## BiAsSe2Te, sheet, on the lattice of BiSbSe2Te
GGA-PBE results
mean nearest-neighbor separation: 2.786 Å
thickness excluding van der Waals radii: 6.931 Å
avg. NN distance at the As site (6 neighbors): 2.896 Å

## Li3NbO4 (Pnma)
GGA-PBEsol results
remark: doubtful
mh* (harmonic average over directions): 4.214 m0

## Nb2MoVO8 (Pm)
revTPSS results
remark: doubtful: it includes the strain energy of another functional's geometry
formation energy per atom: -2.17 eV atom⁻¹

## GeZrO4 (Cmmm), +2% uniaxial strain along [010]
WC results
mean atomic volume: 11.4 Å³/atom
lab value: unstrained GeZrO4 (I41/a): volume 10.41 Å³/atom (diffraction)

## SiO2 (P6222), -4.5% uniaxial strain along [1-100], other dimensions held
GGA-PBE results
mh* (harmonic average over directions): 2.250 m0

## BiMn2SbO6 (R3), spins ferromagnetic
GGA-PBE results
largest on-site spin moment: 3.633 Bohr magnetons

## FeVO4 (Cmmm)
MACE-MPA-0 (machine-learned potential) results
mean atomic volume: 10.5 Å³/atom
lab value: FeVO4 (Cmcm): volume 11.86 Å³/atom (diffraction)

## Ti3NbC4 (R-3m)
MACE-MPA-0 (machine-learned potential) results
bulk modulus K: 281 GPa

## InAl2N3 (P3m1), -3% biaxial strain in the (0001) plane
GGA-PBEsol results
mean atomic volume: 11.5 Å³/atom

## PbSi4CGe4 (R3m)
LDA results
electronic DOS in a window of about ±0.2 eV centered on the Fermi energy: 0.232 states/eV per atom

## BaTiNi2Sb2 (R3m), +1% uniaxial strain along [0001]
GGA-PBEsol results
mean transverse normal strain: -0.265 %

## In2AlAs3 (P3m1), on the lattice of In2AlSb3
r²SCAN results
lowest q = 0 optical phonon frequency ν_opt (minus sign if imaginary): 30.75 cm^-1

## Hf3Ti4N7 (R-3m), at 4 GPa
GGA-PBE results
electronic DOS in a window of about ±0.4 eV centered on the Fermi energy: 0.376 states/eV per atom

## Pt2Pd3Ge2Sn3 (P3m1)
r²SCAN results
mean atomic volume: 20.1 Å³/atom

## AlBN2 (Pmmn)
PBE0@PBE results
calculated E_gap: 5.35 eV

## ordered PbS0.5Se0.5 (R-3m)
LDA results
mean atomic volume: 26.3 Å³/atom

## TiSi2 (Immm)
r2SCAN+D3(BJ) results
mean atomic volume: 13.6 Å³/atom
lab value: TiSi2 (Fddd): volume 14.14 Å³/atom (diffraction)

## AgAl3 (P4/mmm)
GGA-PBEsol results
mean atomic volume: 16.3 Å³/atom

## 6H-SiC (P63mc), +3% uniaxial strain along [0001], other dimensions held
GGA-PBEsol results
mean nearest-neighbor separation: 1.899 Å
minimum distance from C to its nearest neighbors: 1.898 Å
longest C–X distance (X = first-shell neighbor): 1.943 Å

## SnPb2SiGe4 (Amm2), +1.5% biaxial strain in the (010) plane, other dimensions held
r²SCAN results
E(ε) − E(0): 4.671 meV atom⁻¹
mean in-plane stress (negative in compression): 1.734 GPa

## PdPt3SiGe3 (Pm), -0.8% biaxial strain in the (010) plane
GGA-PBEsol results
lattice parameter a: 5.647 Å
lattice parameter b: 3.680 Å
lattice constant c: 6.046 Å
mass density: 12.39 g/cm3
mean nearest-neighbor separation: 2.466 Å
minimum distance from Pd to its nearest neighbors: 2.482 Å

## MgCdZn2Te4 (Pm)
GGA-PBEsol results
effective mass of electrons: 0.11 m0

## ordered Ga0.8Al0.2P (I-4)
GGA-PBE results
remark: doubtful
effective mass of electrons: 0.34 m0

## SnPbGe2Se4 (Pm), +2.25% biaxial strain in the (001) plane
rVV10 results
mh* (harmonic average over directions): 0.442 m0
E(ε) − E(0): 6.172 meV atom⁻¹
mean in-plane stress (negative in compression): 1.547 GPa

## half-Heusler ScPtSb (F-43m)
r²SCAN results
mean atomic volume: 21.4 Å³/atom

## SnCSiO6 (P2)
LDA results
mean atomic volume: 12.5 Å³/atom

## Re2MoO9 (P4/mmm), +2.4% biaxial strain in the (001) plane, other dimensions held
GGA-PBE results
remark: doubtful
electronic DOS in a window of about ±0.4 eV centered on the Fermi energy: 0.188 states/eV per atom
E(ε) − E(0): 28.21 meV atom⁻¹

## Ti2NbRu3 (P4/mmm)
GGA-PBEsol results
mean atomic volume: 14.5 Å³/atom

## β-tin Ge
PET-OMat-S (machine-learned potential) results
mean atomic volume: 19.3 Å³/atom
lab value: Ge (Fd-3m): volume 22.63 Å³/atom (diffraction)

## CoPdMn (P-3m1)
MACE-MPA-0 (machine-learned potential) results
remark: not the ground state
formation energy per atom: 0.11 eV atom⁻¹

## LaPd2As2 (I4/mmm), on the lattice of SrPd2As2
r²SCAN results
electronic DOS in a window of about ±0.2 eV centered on the Fermi energy: 0.320 states/eV per atom

## IrPd2NiGe2 (P-4m2), -1.6% uniaxial strain along [001]
GGA-PBE results
electronic DOS in a window of about ±0.2 eV centered on the Fermi energy: 0.390 states/eV per atom
E(ε) − E(0): 2.369 meV atom⁻¹
stress along the uniaxial loading direction (positive for tension): -3.040 GPa